Calculated properties

- TiS (P63/mmc), -1.6% uniaxial strain along [0001]: PBEsol lattice constant a 3.226 Å, lattice constant c 6.313 Å, density 4.664 g/cm³, mean distance to the nearest neighbour 2.442 Å, shortest distance from S to its first shell of neighbours 2.442 Å, longest distance from S to its first shell of neighbours 2.442 Å [measured: unstrained TiS (P63/mmc): a = 3.299, c = 6.38 Å (diffraction), density = 4.46 g/cm³]
- cubic GeSn7 (#215): r2SCAN lattice constant a 6.459 Å, density 5.569 g/cm³, mean distance to the nearest neighbour 2.751 Å, shortest distance from Ge to its first shell of neighbours 2.704 Å, longest distance from Ge to its first shell of neighbours 2.704 Å
- hexagonal CrSi2: PBE lattice constant a 4.406 Å, lattice constant c 6.361 Å, density 5.040 g/cm³, mean distance to the nearest neighbour 2.472 Å [measured: a = 4.428, c = 6.368 Å (polycrystal, 94% dense, powder XRD), density = 5 g/cm³ (300 K)]
- NaMgVO4 (Cmcm): PBE+U lattice constant a 5.706 Å, lattice constant b 8.916 Å, lattice constant c 6.837 Å
- Si2GeP4 (P21/m), +1.5% uniaxial strain along [001]: r2SCAN lattice constant a 9.734 Å, lattice constant b 3.682 Å, lattice constant c 9.975 Å, density 2.701 g/cm³, mean distance to the nearest neighbour 2.249 Å, shortest distance from Ge to its first shell of neighbours 2.318 Å
- MoGe2 (Pnma): PBEsol lattice constant a 6.322 Å, lattice constant b 3.435 Å, lattice constant c 8.550 Å, density 8.630 g/cm³, mean distance to the nearest neighbour 2.577 Å, shortest distance from Mo to its first shell of neighbours 2.562 Å [measured: a = 6.343, b = 3.451, c = 8.582 Å (diffraction, on the paper's own axes); MoGe2 (β, MoSi2 type, I4/mmm): density = 8.91 g/cm³ (calculated from X-ray cell)]
- trigonal TaWSSe3 (#156), (0001) biaxial strain, ε = -0.75%: PBE+D3(BJ) lattice constant a 3.299 Å, lattice constant c 12.54 Å, density 8.902 g/cm³, mean distance to the nearest neighbour 2.517 Å, shortest distance from Se to its first shell of neighbours 2.539 Å, longest distance from Se to its first shell of neighbours 2.583 Å
- tetragonal Na2NdBiSb (sodium neodymium bismuth antimonide) (#129): PBEsol lattice constant a 4.705 Å, lattice constant c 13.19 Å, density 5.927 g/cm³, mean distance to the nearest neighbour 3.033 Å
- orthorhombic Zr-Co-Al compound ZrCoAl (#38): PBE lattice constant a 8.116 Å, lattice constant b 5.190 Å, lattice constant c 8.834 Å
- Nb2AlC MAX phase (#194), (11-20) biaxial strain, ε = -1%: PBEsol lattice constant a 3.072 Å, lattice constant c 13.71 Å, density 6.607 g/cm³, mean distance to the nearest neighbour 2.323 Å, shortest distance from Nb to its first shell of neighbours 2.155 Å, longest distance from Nb to its first shell of neighbours 2.167 Å [measured: unstrained Nb2AlC (MAX phase, P63/mmc): a = 3.1, c = 13.8 Å; unstrained Nb2AlC (P63/mmc): density = 6.34 g/cm³ (polycrystal)]
- tetragonal Rh-Cu-Al compound RhCuAl4 (#123), at 12 GPa: PBEsol lattice constant a 4.086 Å, lattice constant c 5.371 Å, density 5.080 g/cm³, mean distance to the nearest neighbour 2.441 Å, shortest distance from Al to its first shell of neighbours 2.439 Å, longest distance from Al to its first shell of neighbours 2.890 Å
- monoclinic HfMoO5 (hafnium molybdenum oxide) (#6): PBE lattice constant a 3.976 Å, lattice constant b 3.794 Å, lattice constant c 6.567 Å, density 6.017 g/cm³, mean distance to the nearest neighbour 1.888 Å, β of the conventional cell 99.10 °
- tetragonal NiP2F12 (#122): PBE+U lattice constant a 7.156 Å, lattice constant c 15.13 Å
- tetragonal Ni-Ag-Zn compound Ni4AgZn5 (#123): PBE lattice constant a 2.741 Å, lattice constant c 17.13 Å, density 8.638 g/cm³, mean distance to the nearest neighbour 2.541 Å, shortest distance from Ag to its first shell of neighbours 2.741 Å, longest distance from Ag to its first shell of neighbours 2.866 Å
- Au2Cu2In3Sn (Pmm2), +2% biaxial strain in the (010) plane: r2SCAN lattice constant a 3.784 Å, lattice constant b 4.040 Å, lattice constant c 10.34 Å, density 10.34 g/cm³, mean distance to the nearest neighbour 2.697 Å, shortest distance from Cu to its first shell of neighbours 2.645 Å
- tetragonal Ta-Mo-Co compound TaMoCo6 (#123): PBEsol lattice constant a 5.054 Å, lattice constant c 3.567 Å, density 11.49 g/cm³, mean distance to the nearest neighbour 2.496 Å
- CrSiTe3, 2D slab: PBE lattice constant a 6.828 Å, mean distance to the nearest neighbour 2.541 Å, height between the outermost atoms 3.451 Å, shortest distance from Cr to its first shell of neighbours 2.781 Å, longest distance from Cr to its first shell of neighbours 2.781 Å
- orthorhombic Cu-Co-Sn compound Cu5CoSn2 (#25), at 10 GPa: PBE lattice constant a 4.242 Å, lattice constant b 5.269 Å, lattice constant c 4.737 Å, density 9.632 g/cm³, mean distance to the nearest neighbour 2.565 Å, shortest distance from Cu to its first shell of neighbours 2.541 Å
- Pb4SnS3Te2 (I4mm), +3% biaxial strain in the (001) plane: LDA lattice constant a 4.430 Å, lattice constant c 29.99 Å, density 7.331 g/cm³, mean distance to the nearest neighbour 2.897 Å, shortest distance from Pb to its first shell of neighbours 2.840 Å, longest distance from Pb to its first shell of neighbours 3.312 Å
- orthorhombic W2MoSi6 (tungsten molybdenum silicide) (#21): PBEsol lattice constant a 4.579 Å, lattice constant b 7.941 Å, lattice constant c 6.598 Å, density 8.751 g/cm³, mean distance to the nearest neighbour 2.558 Å, shortest distance from W to its first shell of neighbours 2.573 Å
- monoclinic In2GaAlSb4 (indium gallium aluminum antimonide) (#8), (001) biaxial strain, ε = +3%: PBE lattice constant a 15.51 Å, lattice constant b 4.678 Å, lattice constant c 7.733 Å, density 4.914 g/cm³, mean distance to the nearest neighbour 2.767 Å, shortest distance from Al to its first shell of neighbours 2.707 Å
- trigonal Ge2SbGaTe5 (#156): rev-vdW-DF2 lattice constant a 4.194 Å, lattice constant c 16.77 Å, density 6.334 g/cm³, mean distance to the nearest neighbour 2.928 Å, shortest distance from Sb to its first shell of neighbours 3.002 Å, longest distance from Sb to its first shell of neighbours 3.186 Å
- Sc2InGaO6 (P-6m2): PBEsol lattice constant a 3.402 Å, lattice constant c 11.87 Å, density 5.173 g/cm³, mean distance to the nearest neighbour 2.028 Å, shortest distance from O to its first shell of neighbours 1.910 Å, longest distance from O to its first shell of neighbours 2.182 Å
- Si8Ge3C3Sn2 (P3m1), -1% uniaxial strain along [0001]: PBE lattice constant a 3.731 Å, lattice constant c 24.88 Å, density 3.964 g/cm³, mean distance to the nearest neighbour 2.198 Å, shortest distance from C to its first shell of neighbours 1.884 Å, longest distance from C to its first shell of neighbours 2.215 Å